Q: What does DFT (r2SCAN) give for cristobalite-like germanium diselenide [I-42d]?
A: The calculated band gap is 1.52 eV.
As measured, GeSe2 (amorphous) has an optical gap of 2.18 eV (298 K, Tauc gap).

Task: estimate the HSE03 result for Zn4SSe2Te [Cm].
Answer: calculated band gap 1.87 eV

Task: estimate the B3PW91 result for Cd4SSeTe2 [Pm].
Answer: calculated band gap 1.23 eV

Task: estimate the RPBE result for orthorhombic ZrMoO6 [Pmm2] (-2% (100) biaxial strain).
Answer: calculated band gap 0.00 eV

Task: estimate the LAK result for tetragonal RuNiCu3 [I4mm] ((110)-plane biaxial strain: -2.4%, cell clamped out of plane).
Answer: calculated band gap 0.00 eV

Q: What does DFT (PBEsol) give for trigonal Pb2GeS3 [P-3m1]?
A: The calculated band gap is 0.00 eV.

Q: What does HSE06@PBE give for monoclinic Na2In2GeS6 [Cc] (-1.6% [001] uniaxial strain)?
A: The calculated band gap is 3.31 eV.
As measured, unstrained Na2In2GeS6 (Cc) has a band gap of 3.17 eV (powder, 298 K, UV-vis diffuse reflectance).

Q: What does DFT (LDA) give for orthorhombic TiGeSi2O8 [Immm] (+1% (100) biaxial strain)?
A: The calculated band gap is 1.51 eV.

Task: estimate the HSE06@PBE result for rhombohedral Sn2GeSiO6 [R3].
Answer: calculated band gap 2.72 eV

Task: estimate the DFT (PBEsol) result for Ni2AsSb [P-6m2] (+1.5% uniaxial strain along [11-20]).
Answer: calculated band gap 0.00 eV

Q: What does DFT (r2SCAN) give for monoclinic zirconia [P21/c]?
A: The calculated band gap is 4.13 eV.
As measured, it has a band gap of 5.83 eV (monoclinic, direct).

Q: What does DFT (r2SCAN) give for orthorhombic AgInSnO4 [Pmc21]?
A: The calculated band gap is 0.43 eV.

Q: What does DFT (r2SCAN) give for monoclinic Hf2ZrTiN4 [C2/m]?
A: The calculated band gap is 0.00 eV.

Q: What does WC give for rhombohedral Li2ZrMoO6 [R3] (under 7.5 GPa pressure)?
A: The calculated band gap is 2.66 eV.

Task: estimate the HSE06@PBE result for monoclinic Ga3AlN4 [Pm] ((001)-plane biaxial strain: -2.25%, cell clamped out of plane).
Answer: calculated band gap 3.82 eV
When Ga3AlN4 (alloy, P63mc) is measured, the band gap is 3.95 eV (film, 106 nm, 300 K, spectroscopic ellipsometry).

Q: What does HSE06@PBE give for rhombohedral Li2TaPO6 [R-3]?
A: The calculated band gap is 5.41 eV.